| Formula | Symmetry | Method | Remark | Heat of formation [eV/atom] | experimental value |
|---|---|---|---|---|---|
| Ba₂IrO₆Zn | No. 225 | optB88-vdW | not the ground state | -2.18 | - |
| Cu₃Si₂Sr | No. 194 | r2SCAN | - | -0.24 | - |
| Ta7NbC4 | Pm | r2SCAN | - | -0.71 | - |
| CdHg₂Se₃ | No. 9 | SOGGA11 | - | -0.38 | - |
| SrCu4Ga4 | I4/m | PBEsol | - | -0.18 | - |
| ordered Cu₄Si₀.₅Ge₀.₅ | No. 83 | WC | - | -0.05 | - |
| In2Ga3P4As | Imm2 | PET-OMAD-S (machine-learned potential) | - | -0.30 | - |
| CoNi₃Ti₄ | No. 38 | HSE06 | doubtful: it includes the strain energy of another functional's geometry | -0.30 | - |
| LaSi₃Sr | No. 63 | PBEsol | - | -0.63 | - |
| Nb₂Si | No. 140 | HSE06 | doubtful: it includes the strain energy of another functional's geometry | -0.69 | - |
| BiCuTe₃ | No. 36 | PBEsol | - | -0.06 | - |
| BrOPu | No. 129 | PBEsol | - | -2.69 | formation enthalpy -870.1 kJ/mol (298.15 K, NEA critical review) |
| Nb₂O₃ | No. 15 | r2SCAN+D3(BJ)-ATM | doubtful: it includes the strain energy of another functional's geometry | -2.57 | - |
| Ti3MoAl2 | Cmmm | PBEsol | - | -0.38 | - |
| ordered Cd₀.₂₅Zn₀.₇₅O | No. 166 | MACE-MPA-0 (machine-learned potential) | - | -1.34 | - |
| Fe3NiB2 | Fmm2 | optB86b-vdW | doubtful: it includes the strain energy of another functional's geometry | -0.29 | - |